Simulation summary

At the LAK level, cubic SrZrO3 (Pm-3m) shows a cell volume per atom of 14.6 Å³ per atom. Experiment gives SrZrO3 (Pnma) a volume of 13.79 Å³/atom (diffraction).
At the PBEsol+D3 level, ZnSiO3 (Imm2) (-1% biaxial strain in the (010) plane) shows an electron band mass of 0.35 mₑ.
At the PBE level, FeCr5Se3Te3 (#156) (-0.5% biaxial strain in the (0001) plane) shows a net spin moment of 1.54 μ_B/atom.
According to MACE-MPA-0 (machine-learned potential), Ta2NbCo9 (P4/mmm) (remark: without LO-TO splitting) has a maximum zone-center phonon frequency (no LO-TO splitting) of 249 cm⁻¹.
At the PBE+D3(BJ) level, ordered Sn0.8Ge0.2SSe (#156) (-1% uniaxial strain along [11-20]) shows a strain energy per atom of 0.741 meV per atom and an axial stress under uniaxial loading (tensile positive) of -0.978 GPa.
At the LDA level, SrCaSn2O6 (Imm2) shows a formation energy per atom of -2.64 eV/atom.
At the PET-OMAD-S (machine-learned potential) level, Pb3P2As4I4 (P3m1) shows a lowest ω_opt(Γ) (< 0 if imaginary) of -75.79 cm⁻¹.
According to PW91, rutile TiO2 (#136) has a calculated minimum direct band gap of 1.877 eV. Measurements on it find a smallest direct gap of 3.2 eV (rutile).